## NbV3O8 (#10)
r2SCAN meta-GGA results
magnetization M: 0.33 μB/atom

## delta-gallium monoselenide (#186), atomically thin sheet, 4 layers thick
PBE+D3(BJ) results
directional harmonic mean hole mass ⟨1/m_h*⟩⁻¹: 1.826 mₑ

## In2AlGaO6 (#146), Ga(In)^{0} (site 2 of 2), 40-atom cell, μ_i = μ_i(pure element)
SevenNet-0 (machine-learned potential) results
formation energy: -0.56 eV

## TiMo (#65)
WC results
D(E) averaged from about 0.2 eV below to about 0.2 eV above E_F: 1.186 states/eV per atom
Fermi-surface average of v_F: 4.438 10⁵ m/s

## HfMoSi2C4 (#156), Fe(Mo), 1/4 substitution
DFT (PBEsol) results
remark: doubtful: the average over energy may be far from the value at the Fermi level itself, and can even change the other way
D(E) averaged from about 0.4 eV below to about 0.4 eV above E_F: 0.287 states/eV per atom

## NaInOS (Pmm2), neutral O vacancy, 32-atom cell, from the pure elements
DFT (PBE) results
formation energy: 3.38 eV

## ZrTiSi4 (#38)
DFT (PBEsol) results
cell volume per atom: 15.1 Å³ per atom

## HfSnS4 (#12)
PBE+D3(BJ) results
remark: doubtful
D(E) averaged from about 0.2 eV below to about 0.2 eV above E_F: 0.070 states/eV per atom

## PdCu5 (100) surface (#12), 6.3 Å thick
DFT (PBEsol) results
remark: doubtful: it includes the strain energy of another functional's geometry
E_surf: 1.74 J m-2

## rock-salt indium(II) selenide (110) surface (#225), 6.3 Å thick
DFT-LDA results
E_vac − E_F: 4.84 eV
measured: InSe (R3m): work function 4.5 eV ((001) face, XPS secondary-electron cutoff)

## TiNbAl6 (#12), H(i)^{0}, 24-atom cell, μ_i = μ_i(pure element)
DFT (PBEsol) results
formation energy: 0.20 eV

## YLuN2 (P4/mmm), (110) surface, 9.5 Å film
DFT-LDA results
E_surf: 1.30 J m-2